First-principles data

Calculations on Cu₆MgAl [P6̄m2, no. 187] (at the lattice parameters of Cu₆ZnAl) with rMS-RPBEl yield a density of states within about 0.2 eV of the Fermi level of 0.316 states/eV per atom. With r²SCAN, we obtain for Ag5Si [P-62m] a density of states within about 0.2 eV of the Fermi level of 0.336 states/eV per atom. Calculations on Si₄C₃Ge [P4̄3m, no. 215] (-1.5% equibiaxial strain in (001)) with r²SCAN (remark: doubtful: the k-mesh, or the interpolation on it, may be too coarse) yield a density of states within about 0.2 eV of the Fermi level of 0.117 states/eV per atom. With DFT-LDA, we obtain for Rh₂Ga₂Ge [P3̄m1, no. 164] (at the lattice parameters of Co₂Ga₂Ge) a density of states within about 0.2 eV of the Fermi level of 0.378 states/eV per atom. With HSE, we obtain for Pb₄GeSn₃ [P4̄3m, no. 215] a density of states within about 0.2 eV of the Fermi level of 0.139 states/eV per atom. Calculations on MgTa₂C [P6₃/mmc, no. 194] with AM05+SOC yield a density of states within about 0.2 eV of the Fermi level of 0.296 states/eV per atom. With DFT-LDA, we obtain for HfTi₂MoN₄ [P3m1, no. 156] a density of states within about 0.2 eV of the Fermi level of 0.556 states/eV per atom. With MS1, we obtain for Sc₄S [R3̄m, no. 166] a density of states within about 0.2 eV of the Fermi level of 1.260 states/eV per atom. With DFT-LDA, we obtain for FrGaTe₂ [P6₃/mmc, no. 194] a density of states within about 0.2 eV of the Fermi level of 0.262 states/eV per atom, a shear modulus (Hill average) of 9.72 GPa, a Young's modulus (Hill average) of 26.66 GPa, an elastic constant C11 of 43.10 GPa, an elastic constant C12 of 32.57 GPa and an elastic constant C13 of 22.94 GPa. Calculations on CoNiAgCu [Pmm2] with MS-B86bl yield a density of states within about 0.2 eV of the Fermi level of 0.650 states/eV per atom, a mean Fermi velocity of 3.948 10⁵ m/s, a spin polarisation near the Fermi level of -51.42 % and a largest spin moment on one atom of 2.007 μB. With SCAN, we obtain for TiSe2 [P42/mnm] a density of states within about 0.2 eV of the Fermi level of 0.131 states/eV per atom. Calculations on Ga₄Se₃S₂ [C2/m, no. 12] with r2SCAN+D3(BJ) yield a density of states within about 0.2 eV of the Fermi level of 0.184 states/eV per atom. Calculations on CdPt₅As [P4/mmm, no. 123] with r²SCAN yield a density of states within about 0.2 eV of the Fermi level of 0.411 states/eV per atom. Calculations on WC-type niobium(III) nitride (-2% equibiaxial strain in (101̄0)) with DFT-LDA yield a density of states within about 0.2 eV of the Fermi level of 0.131 states/eV per atom, a Drude plasma energy (mean over directions) of 2.113 eV, a resistivity times mean free path, ρλ (mean over directions) of 44.03 10⁻¹⁶ Ω m², an energy relative to the unstrained cell of 21.32 meV/atom and a mean in-plane stress, positive in tension of -16.37 GPa. When NbN (Fm-3m) is measured, the plasma energy is 8.89 eV (film, Drude-Lorentz fit to a published dielectric function). With rVV10, we obtain for NbZrTa₂Si₂ [I4mm, no. 107] a density of states within about 0.2 eV of the Fermi level of 0.394 states/eV per atom. With HSE, we obtain for Mg2Sc3Ag [P4/mmm] a density of states within about 0.2 eV of the Fermi level of 0.646 states/eV per atom.